First-principles data

DFT-PBEsol run on Hf₂CaBaO₆ (Pm) finished: effective mass of electrons = 0.54 m_e
DFT (r2SCAN) run on ordered Si₁.₅Sn₀.₅C (P3m1), -1.2% (0001) biaxial strain finished: calculated energy gap = 0.00 eV
DFT-PBE run on ZnGeN2 (P21/c) finished: atomic volume = 12.4 Å³ per atom [measured: ZnGeN2 (Pna21): volume = 11.40 Å³/atom (diffraction)]
DFT-PBE run on Hf₂SrPbO₆ (P4mm) (remark: doubtful) finished: ΔHf = -2.97 eV/atom
DFT-PBE run on Cd7SSe2Te4 (Cm), -1.6% biaxial strain in the (001) plane finished: strain energy = 2.538 meV per atom, ⟨σ∥⟩ (tension positive) = -0.698 GPa
DFT (r2SCAN) run on wurtzite GaP (P63mc), -0.75% biaxial strain in the (0001) plane finished: lattice strain perpendicular to the (0001) planes = 0.260 %
DFT-PBEsol run on AuPd (R-3m) (remark: doubtful) finished: average DOS within approximately ±0.4 eV of the Fermi level = 0.661 states/eV per atom
DFT-PBE run on ordered AlSe₀.₅S₀.₅ (Pmn2₁) (remark: doubtful) finished: effective mass of electrons = 1.43 m_e
PET-OMat-S (machine-learned potential) run on BiCo₂AuO₄ (C2/m), -1% (001) biaxial strain finished: atomic volume = 12.2 Å³ per atom
DFT-PBEsol run on CaCu5-type Cu₅Y finished: ΔHf = -0.19 eV/atom
DFT-PBE run on Cd₃Cs₂P₂Se (P6/mmm) finished: atomic volume = 55.5 Å³ per atom
DFT-PBEsol run on TaC (F-43m), at 3 GPa finished: calculated energy gap = 0.00 eV
PET-OMAD-S (machine-learned potential) run on ordered Ta₀.₂₅Nb₀.₇₅Sb (Pmm2) (remark: without LO-TO splitting) finished: highest-frequency Γ mode without LO–TO splitting = 246 cm⁻¹
DFT-PBEsol run on GeBiTe₂ (P2/m), P2/m-ordered, unlike-pair fraction 67% finished: average DOS within approximately ±0.4 eV of the Fermi level = 0.441 states/eV per atom, energy relative to the R-3m ordering = 41.70 meV per atom
DFT-PBE run on CsCl-type VRu finished: C44 = 102.1 GPa, VRH Poisson's ratio = 0.354, speed of sound (longitudinal, polycrystalline) = 6.215 km s⁻¹, transverse sound velocity vt of the polycrystalline aggregate = 2.956 km s⁻¹, ΘD (elastic) = 415.3 K
PBE+D3(BJ) run on VOF₃ (Pnc2), +1.5% (100) biaxial strain finished: calculated energy gap = 2.17 eV